At the DFT-r2SCAN level, Zn3Si2S7 (space group P42/mnm, No. 136) shows a total magnetic moment per atom of 0.00 μB per atom.

According to r²SCAN+U, MgCeF6 (space group R-3, No. 148) has a bulk elastic modulus of 9 GPa.

At the DFT-PBE level, VMnO3 (space group R3c, No. 161) shows a total magnetic moment per atom of 0.00 μB per atom.

According to DFT-PBE, Li2Zn3S4 (space group P-43m) has a total magnetic moment per atom of 0.00 μB per atom.

According to DFT-r2SCAN, AlRhEuH (space group P4/nmm, No. 129) has a total magnetic moment per atom of 1.75 μB per atom.

According to DFT-r2SCAN, FeMn5C3 (space group P2/m, No. 10) has a total magnetic moment per atom of 1.71 μB per atom.

At the PBEsol+DMFT at 600 K with a fixed double counting level, Al9Co2Ba (space group P6/mmm, No. 191) (double counting: fixed, kelvin: 600) shows a magnetic-ion contribution to the states at the poorer edge of the DMFT gap (0 if there is no gap or a wide band sets it) of 0.0 %.

At the r²SCAN+U level, V2F7 (space group C2/c, No. 15) shows a ρ_calc of 3.02 g/cc and an energy above the convex hull of competing phases of 7 meV atom⁻¹.

At the DFT-r2SCAN level, Ag2CsAs (space group I41/amd, No. 141) shows a modulus of rigidity of 5 GPa and a Young modulus of 14 GPa.

At the DFT-r2SCAN level, SnPbAuNi (space group P3m1, No. 156) shows a ρ_calc of 11.71 g/cc, an energy above the convex hull of competing phases of 82 meV atom⁻¹, a cohesive energy per atom of 3.61 eV per atom and a density of states at the Fermi energy of 0.55 per eV per atom.

According to DFT-r2SCAN, Mn6Li5N6 (space group I4/mmm, No. 139) has a ρ_calc of 3.82 g/cc, an energy above the convex hull of competing phases of 109 meV atom⁻¹, a cohesive energy per atom of 3.79 eV per atom and a density of states at the Fermi energy of 0.35 per eV per atom.

At the DFT-r2SCAN level, SrN (space group P-62m, No. 189) shows a ΔH_f of -0.46 eV per atom.

At the DFT-PBE level, trirutile-type V2LiF6 shows a bulk elastic modulus of 80 GPa.

At the r²SCAN+rVV10 level, PtO2 (space group Pbcn, No. 60) shows an atomic volume of 10.6 Å3/atom.

At the HSE06+D3 level, MgBi2S4 (space group R-3m, No. 166) shows a theoretical smallest direct gap of 1.63 eV and a ρ_calc of 6.00 g/cc.

At the DFT-r2SCAN level, MoLi2NF5 (space group P-1, No. 2) shows an energy above the convex hull of competing phases of 27 meV atom⁻¹.

At the r²SCAN+rVV10 level, Cu3K2Cl2F6 (space group R-3m, No. 166) shows an atomic volume of 17.9 Å3/atom.

According to r²SCAN+U, Fe4O5 (space group I4/m) has a ΔH_f of -1.50 eV per atom.

At the DFT-r2SCAN level, CaNi2RhO6 (space group C2) shows a ΔH_f of -1.50 eV per atom.

According to DFT-PBE, Cu2BiLaS4 (space group P-1, No. 2) has an atomic volume of 20.6 Å3/atom.

According to DFT-PBE, CrCl2 (space group Pnnm, No. 58) has a total magnetic moment per atom of 0.00 μB per atom.

According to r²SCAN+rVV10 fit to orders, mean field, LiFeSiO4 (space group I-4) (transition: Néel) has a mean-field Néel temperature T_N from energy mapping of 8 K.

According to DFT-r2SCAN, Mo2GaCsO8 (space group P-3, No. 147) has a modulus of rigidity of 17.8 GPa and a Young modulus of 39 GPa.

At the r²SCAN+rVV10 level, Hg3Pd2Cs (space group P6/mmm, No. 191) shows an atomic volume of 25.1 Å3/atom.

At the DFT-PBE level, Sr2Ba7Ag2Se8 (space group R-3m, No. 166) shows a total magnetic moment per atom of 0.00 μB per atom.

According to r²SCAN+rVV10, ScCsBr3 (space group P63/mmc, No. 194) has a ρ_calc of 4.36 g/cc, an energy above the convex hull of competing phases of -3 meV atom⁻¹, a cohesive energy per atom of 3.83 eV per atom and a density of states at the Fermi energy of 0.38 per eV per atom.

At the HSEsol level, paraelectric SbSI (space group Pnma, No. 62) shows an atomic volume of 29.4 Å3/atom. Measurements on SbSI (Pnma) find a volume of 29.49 Å³/atom (diffraction).

At the DFT-r2SCAN level, Ga2MgSe4 (space group I-4, No. 82) shows a ρ_calc of 4.45 g/cc, an energy above the convex hull of competing phases of -15 meV atom⁻¹ and a cohesive energy per atom of 3.44 eV per atom.

At the DFT-PBE level, AlLi2BS4 (space group Pc, No. 7) shows a total magnetic moment per atom of 0.00 μB per atom.

At the r²SCAN+rVV10 level, CrBaS2 (space group P4/nmm, No. 129) shows an atomic volume of 23.9 Å3/atom.

According to DFT-r2SCAN, dolomite-type CaSnB2O6 has a r2SCAN electronic dielectric constant of 3.09.

According to DFT-PBE, HfB (space group R-3m, No. 166) has a ΔH_f of -0.73 eV per atom. As measured, HfB (phase not stated) has a formation enthalpy of -47 kcal/mol (298 K).